With DFT (PBE), we obtain for Ba2PdO3 (No. 71) a V/N of 17.8 Å^3/atom. In the lab, Ba2PdO3 (Immm) shows a volume of 17.39 Å³/atom (diffraction).
Calculations on hexagonal Ni2In (under an applied pressure of 6 GPa) with PET-OMAD-S (machine-learned potential) yield a V/N of 13.0 Å^3/atom. As measured, Ni2In (P63/mmc) at ambient pressure has a volume of 13.56 Å³/atom (diffraction).
With PET-OMAD-S (machine-learned potential), we obtain for Hf3ZrN4 (C2/c) a V/N of 11.5 Å^3/atom.
With DFT (PBEsol), we obtain for Co3Ru2Si10 (I4/mmm) a V/N of 13.4 Å^3/atom.
Calculations on BaSr2Ge3O9 (No. 123) with rigid-ion Morse (force field) yield a V/N of 11.5 Å^3/atom.
With rigid-ion Morse (force field), we obtain for BaSrZr2O6 (P4/mmm) (-1.6% biaxial strain in the (110) plane) a V/N of 14.3 Å^3/atom.
With DFT (PBE), we obtain for Er5Fe2Pb (No. 140) a V/N of 24.8 Å^3/atom.
With DFT-LDA, we obtain for TiCrP (No. 189) a V/N of 12.1 Å^3/atom. In the lab, it shows a volume of 12.96 Å³/atom (diffraction).